First-principles data

GGA-PBEsol run on Zr2VN3 (C2/m), +2% equibiaxial strain in (001), other strain components zero finished: D(E) averaged from about 0.4 eV below to about 0.4 eV above E_F = 0.450 states/eV per atom, largest on-site spin moment = 1.539 μ_B, E_strained − E_unstrained = 15.78 meV per atom, average in-plane stress (σ_xx + σ_yy)/2 (tensile > 0) = 11.33 GPa
HSE06@PBE run on ordered Hf0.5Zr0.5O2 (P2_1/c) finished: theoretical direct band gap = 5.687 eV
GGA-PBE run on Hf8Al2C3N3 (P3m1) finished: density = 11.41 g/cm^3, mean NN distance = 2.355 Å, cell parameter a = 3.246 Å, lattice constant c = 24.88 Å, mean distance between the Hf site and its first-shell neighbors = 2.281 Å
MACE-MPA-0 (machine-learned potential) run on YGa2 (P6/mmm) finished: elastic constant C44 = 57.09 GPa, VRH Poisson's ratio = 0.211, aggregate compressional wave velocity V_P = 4.907 km s⁻¹, transverse wave speed c_T in a polycrystalline solid = 2.968 km s⁻¹, Debye temperature Θ_D from the average sound velocity = 353.1 K
MACE-MPA-0 (machine-learned potential) run on InGa6As7 (R3m), external pressure of 4 GPa finished: V/N = 23 A^3/atom
PW91 run on PtPdSe2S2, sheet, +1% uniaxial strain along a shortest lattice vector (remark: doubtful) finished: VBM depth below vacuum = 5.8 eV
GGA-PBE run on Ge3Si3N8 (Pm) finished: formation enthalpy = -0.5 eV atom⁻¹
GGA-PBE run on ordered PtGe0.4Si0.6 (C2/m) finished: D(E) averaged from about 0.2 eV below to about 0.2 eV above E_F = 0.354 states/eV per atom
GGA-PBE run on NiV2 (Fm-3m) finished: lowest q = 0 optical phonon frequency ν_opt (minus sign if imaginary) = 213.9 cm^-1
GGA-PBEsol run on ordered Si0.5Ge0.5 (R-3m) finished: cell parameter a = 3.921 Å, lattice constant c = 19.21 Å, density = 3.922 g/cm^3, mean NN distance = 2.392 Å
GGA-PBEsol run on Nb, ε_biax = +2% in the (001) plane finished: D(E) averaged from about 0.2 eV below to about 0.2 eV above E_F = 1.504 states/eV per atom, avg. Fermi velocity v_F = 5.499 10⁵ m/s, average in-plane stress (σ_xx + σ_yy)/2 (tensile > 0) = 4.375 GPa
PET-MAD-S 1.6 (machine-learned potential) run on Y3InP4 (Pm-3m) finished: aggregate compressional wave velocity V_P = 5.435 km s⁻¹, transverse wave speed c_T in a polycrystalline solid = 3.092 km s⁻¹, Debye temperature Θ_D from the average sound velocity = 361.2 K
MACE-MPA-0 (machine-learned potential) run on PdPtSbBi (P3m1) finished: formation enthalpy = -0.4 eV atom⁻¹
r2SCAN meta-GGA run on PbZrO3 (P4mm) finished: V/N = 15 A^3/atom; vs measured: PbZrO3 (Pbam): volume 14.27 Å³/atom (100 K, diffraction)
GLLB-SC run on ordered Y2Mg0.5Zn0.5Se4 (F-43m), external pressure of 2 GPa finished: electron effective mass m* = 0.28 m₀
GGA-PBEsol run on Zn2PBr, 2D sheet finished: theoretical electronic band gap = 0.3 eV